Within HSEsol, the indium selenide In4Se3 (space group Pnnm, #58) is found to have a lattice parameter a of 12.284 Å, a lattice parameter b of 15.239 Å and a c-axis length of 4.075 Å. As measured, it has a = 15.287, b = 12.306, c = 4.08 Å (powder X-ray diffraction, on the paper's own axes). the zinc indium telluride ZnIn2Te4 (space group I-4, #82) was studied in DFT (PBEsol), where its lattice parameter a equals 6.102 Å and its c-axis length equals 12.306 Å. Measurements on it find a = 6.11, c = 12.22 Å. Within r²SCAN+rVV10, LaPO4 (space group P21/c) is found to have a lattice parameter a of 6.494 Å, a lattice parameter b of 7.066 Å, a c-axis length of 8.281 Å and a β of 126.68 °. As measured, it has a = 6.839, b = 7.075, c = 6.508 Å (monazite, P21/n setting, powder XRD, on the paper's own axes). Ni3Sn-type Al3La (space group P63/mmc, #194) was studied in rVV10, where its lattice parameter a equals 6.725 Å and its c-axis length equals 4.598 Å. As measured, it has a = 6.667, c = 4.616 Å (Ni3Sn type, X-ray powder diffraction). Within SCAN, PtS (space group P42/mmc) is found to have a lattice parameter a of 3.474 Å and a c-axis length of 6.081 Å. In the lab, it shows a = 3.47, c = 6.11 Å (cooperite, tetragonal). Within PBE0, Na2ZnSn2S6 (space group Fdd2) is found to have a lattice parameter a of 13.033 Å, a lattice parameter b of 23.853 Å and a c-axis length of 7.383 Å. In experiments on it, a = 12.951, b = 23.58, c = 7.285 Å (293 K, diffraction, on the paper's own axes). Within r²SCAN+D4, B2 AgY is found to have a lattice parameter a of 3.612 Å. When AgY (Pm-3m) is measured, a = 3.62 Å (CsCl type, 298 K). Within revPBE, Cr3C2 (space group Pnma) is found to have a lattice parameter a of 5.503 Å, a lattice parameter b of 2.799 Å and a c-axis length of 11.511 Å. Experimentally, Cr3C2 (Pnma) has a = 5.53 Å (oP20, on the paper's own axes).